Benchmark for hercynite (FeAl2O4)

Volume. Calculations give 9.63 Å³/atom with PBE0, 9.73 Å³/atom with optB86b-vdW, 9.61 Å³/atom with MS2, 9.54 Å³/atom with r²SCAN+D4, 9.77 Å³/atom with LAK, 9.59 Å³/atom with DFT-PBEsol, 9.61 Å³/atom with DFT (r2SCAN), 9.63 Å³/atom with hybrid DFT (HSE06), 10.11 Å³/atom with BLYP, 9.29 Å³/atom with DFT (LDA), 9.82 Å³/atom with B3LYP, 9.88 Å³/atom with DFT-PBE, 9.96 Å³/atom with BEEF-vdW and 9.55 Å³/atom with r²SCAN+rVV10. In the lab it is 9.69 Å³/atom (diffraction).